| Crystal | Space group | Case | Theory | Remark | Result | lab value |
|---|---|---|---|---|---|---|
| KIO4 | I41/a | - | PBE+D3 | of the electrons alone, at long wavelengths | refractive index n 1.67; optical birefringence 0.0395 | refractive index = 1.6205 (tetragonal, at 589 nm) |
| wurtzite gallium nitride | #186 | - | PBE0 | of the electrons alone, at long wavelengths | refractive index n 2.26; optical birefringence 0.0309 | refractive index = 2.5 (wurtzite, 298 K, near band gap energy) |
| scandium aluminate perovskite | #62 | - | r2SCAN | - | lattice parameter along the a axis 5.220 Å; b-axis lattice constant 7.206 Å; c-axis length 4.926 Å | a = 5.232, b = 7.205, c = 4.937 Å (283 K, diffraction, on the paper's own axes) |
| La₂ZrS₅ | #62 | on the r2SCAN structure | HSE06 | - | calculated smallest valence-to-conduction band separation at the same k-point 1.87 eV | - |
| demicheleite-(I) (bismuth sulfoiodide) | - | - | HSE06+D3 | - | calculated smallest valence-to-conduction band separation at the same k-point 2.45 eV | smallest direct gap = 1.63 eV (room-temperature photoluminescence peak) |
| K₂Au₂SnS₄ | #2 | on the r2SCAN+rVV10 structure | r2SCANh | - | calculated smallest valence-to-conduction band separation at the same k-point 2.89 eV | - |
| BaSm₂Ti₄O₁₂ | #6 | - | PBEsol | - | cell volume per atom 12.0 Å^3/atom | - |
| berthierite (FeSb₂S₄) | #62 | - | PBE+D3 | - | magnetic moment per atom 0.00 μ_B/atom | - |
| Cs3Nb2AsSe11 | Cc | - | rev-vdW-DF2 | - | ΔE_f -0.77 eV per atom | - |
| gadolinium aluminate perovskite | - | - | PBEsol | - | cell volume per atom 10.3 Å^3/atom | volume = 10.38 Å³/atom (295 K, diffraction) |
| rock salt sodium hydride | - | - | r2SCAN | - | energy of cohesion 2.00 eV per atom | cohesive energy = 91.8 kcal/mol (298 K) |
| 1:2 ordered perovskite barium magnesium tantalate | - | - | rev-vdW-DF2 | - | cell volume per atom 13.7 Å^3/atom | volume = 13.65 Å³/atom (diffraction) |
| andradite (Ca₃Fe₂Si₃O₁₂) | - | - | PBE0 | - | bulk elastic modulus 154 GPa | bulk modulus = 157 GPa (andradite garnet, adiabatic) |
| topaz-OH (Al₂SiO₄(OH)₂) | #62 | - | PBE0 | - | calculated energy band gap 8.27 eV | - |
| Pr₂Te₄O₁₁ | #15 | - | rVV10 | - | ΔE_f -1.96 eV per atom | - |
| zinc tantalate (ZnTa₂O₆) | #136 | - | HSE06+D3 | - | calculated smallest valence-to-conduction band separation at the same k-point 4.59 eV | ZnTa2O6 (Pbcn): band gap = 4.36 eV |
| cubic aluminum phosphide | - | - | PBE0 | without LO-TO splitting | highest optical phonon frequency at Γ 444 cm^-1 | zone-centre TO phonon = 439 cm⁻¹ (sphalerite, 298 K) |
| CsBi₃Se₅ | #62 | - | MS2 | - | ΔE_f -0.59 eV per atom | - |
| 3R-zirconium dichloride | #160 | - | SCAN | - | ΔE_f -1.98 eV per atom | ZrCl2 (phase not stated): formation enthalpy = -502 kJ/mol (298.15 K) |
| Sr₂Si₅N₈ | #31 | - | r2SCANh | - | cell volume per atom 12.1 Å^3/atom | - |
| C15 ZrZn2 | Fd-3m | - | MS2 | - | cell volume per atom 16.2 Å^3/atom | volume = 16.86 Å³/atom (diffraction) |
| vacancy-ordered double perovskite rubidium hexabromostannate | - | on the r2SCAN+rVV10 structure | CAM-B3LYP | - | calculated energy band gap 4.90 eV | - |
| α-tin selenide | - | - | PBE+D3 | - | lattice parameter along the a axis 11.491 Å; b-axis lattice constant 4.170 Å; c-axis length 4.382 Å | a = 11.497, b = 4.151, c = 4.452 Å (powder XRD, on the paper's own axes) |
| huanzalaite (magnesium tungstate) | - | - | HSE06 | - | bulk elastic modulus 146 GPa | bulk modulus = 144 GPa (single crystal, high-pressure single-crystal diffraction of Macavei and Schulz) |